First-principles data

cubic boron monoarsenide (F-43m), substitutional Cl impurity at the As site, site fraction 1/27 by M08-HX (remark: doubtful) → calculated widest gap near the Fermi level 1.491 eV, calculated gap between filled and empty levels 1.491 eV [experimental value: undoped BAs (zincblende, F-43m): band gap = 1.83 eV (single crystal, UV-Vis transmission)]
LaNbO4 (P2/c), neutral La vacancy, 24-atom cell by DD-RSH-CAM (remark: doubtful) → calculated widest gap near the Fermi level 3.201 eV [experimental value: undoped LaNbO4 (monoclinic fergusonite, C2/c): band gap = 4.35 eV (powder, UV-vis diffuse reflectance)]